SnGeTe2 (space group P4/mmm, tetragonal), (100) in-plane biaxial strain of +1% by PET-OMat-S (machine-learned potential) (remark: without LO-TO splitting) -> highest zone-center phonon frequency 79 cm-1
CdZn3Te4 (space group P3m1), +2.4% biaxial strain in the (0001) plane, other dimensions held by PBE0@PBE -> calculated band gap 2.37 eV
BaLaZn2Ge2 (space group P-6m2) by LAK -> density of states within about 0.2 eV of the Fermi level 0.379 states/eV per atom
NbCo2Al (space group P4/mmm, tetragonal) by PET-OMat-S (machine-learned potential) -> volume 12.9 Å³/atom
VTaO4 (space group Cmmm) by WC -> net magnetic moment 0.32 μB/atom
AlB3N4 (space group Imm2, orthorhombic), under 1.5 GPa by PBE+D3 (remark: doubtful) -> hole mass (harmonic mean over directions) 1.188 m_e
HfSn3S8 (space group P2/m, monoclinic), (001) in-plane biaxial strain of +1% by PBE+D3(BJ) (remark: doubtful: the gap is so narrow that the bands may be crossed or inverted) -> calculated band gap 0.05 eV
Ga6Se7 (space group P2_1/m, monoclinic), under 8 GPa by PBEsol0 -> calculated smallest direct gap 0.537 eV
Fe2In (space group Cmmm, orthorhombic) by PET-OMat-S (machine-learned potential) (remark: not the ground state) -> volume 14.9 Å³/atom
ZnSiO3 (space group Imm2), started as Imm2 by MACE-MPA-0 (machine-learned potential) -> bulk modulus 194 GPa; vs measured: ZnSiO3 (ilmenite): bulk modulus 216 GPa (K' assumed 4, static compression XRD)
In4PAs3 (space group R3m, rhombohedral), (0001) in-plane biaxial strain of +1.5% by PET-OMat-S (machine-learned potential) -> energy relative to the unstrained cell 4.251 meV/atom, mean in-plane stress, positive in tension 1.549 GPa
Ga4Sb3Bi (space group Cm), Cm order with 46% unlike pairs by PET-OMat-S+D3(BJ) (machine-learned potential) -> shear modulus (Hill average) 25.65 GPa, Young's modulus (Hill average) 65.06 GPa, highest zone-centre vibration of the computed cell 214.7 cm⁻¹, energy relative to the Pm order -0.590 meV/atom
Eu2Mn9Ru5 (space group I-42m) by PBE+U -> net magnetic moment 0.56 μB/atom
SbTe (space group Fm-3m) by PET-OMAD-S (machine-learned potential) -> volume 30.1 Å³/atom
Zn5S2Se2Te (space group Imm2) by DFT (LDA) -> calculated band gap 0.94 eV
ZrPtSe4 (space group P-3m1), -3% uniaxial strain along [11-20] by DFT (LDA) -> density of states within about 0.2 eV of the Fermi level 0.175 states/eV per atom
Co3NiTi4 (space group Im-3m, cubic) by PET-OMat-S (machine-learned potential) -> formation energy -0.37 eV/atom
monoclinic Cu2GeS3 (space group Cc, monoclinic), (001) in-plane biaxial strain of +1% by DFT-PBEsol -> energy relative to the unstrained cell 1.715 meV/atom, mean in-plane stress, positive in tension 1.665 GPa
SnHf2MoS8 (space group P3m1, trigonal), under 8 GPa by DFT (LDA) -> density of states within about 0.4 eV of the Fermi level 0.217 states/eV per atom
LuBiAl2O6 (space group P4/mmm, tetragonal), under 5 GPa by WC -> calculated smallest direct gap 3.003 eV
CeGa2 (space group P6/mmm, hexagonal) by DFT-PBEsol -> mean Fermi velocity 1.083 10⁵ m/s, largest spin moment on one atom 0.449 μB
wurtzite ZnS (space group P6_3mc, hexagonal), (0001) in-plane biaxial strain of -0.5% by DFT-PBE -> volume 20.1 Å³/atom; vs measured: unstrained ZnS (P63mc): volume 19.81 Å³/atom (diffraction)
RuCoMnNi (space group Pmmm, orthorhombic) by DFT-PBE (remark: without LO-TO splitting) -> highest zone-center phonon frequency 251 cm-1
MgMnOSe (space group Pm, monoclinic), (010) in-plane biaxial strain of +1% by DFT-PBE -> lattice constant a 6.333 Å, lattice constant b 3.298 Å, lattice constant c 6.534 Å, density 4.638 g/cm³, mean distance to the nearest neighbour 2.275 Å, shortest distance from Mg to its first shell of neighbours 2.156 Å